Simulation summary

At the bond-order (force field) level, CdZnTe2 (P3m1) shows a volume of 30.7 Å³/atom.
According to EAM (force field), Fe2Pt3Ni (P2/m) has a volume of 12.8 Å³/atom.
At the DFT-LDA level, GeBi₂S₂Te₂ (No. 160) shows a volume of 26.8 Å³/atom.
At the rigid-ion Morse (force field) level, thortveitite-type scandium disilicate shows a volume of 11.7 Å³/atom. When it is measured, the volume is 11.47 Å³/atom (diffraction).
According to r2SCAN meta-GGA, NaSnBi₂ intermetallic (No. 123) has a volume of 28.9 Å³/atom.
According to SevenNet-0 (machine-learned potential), the yttrium scandium aluminum nitride YScAlN₃ (No. 156) has a volume of 11.6 Å³/atom.
At the PET-OMat-S (machine-learned potential) level, MoGeSi (No. 107) shows a volume of 14.4 Å³/atom.
According to GGA-PBEsol, Si₂CGe (No. 122) has a volume of 14.8 Å³/atom.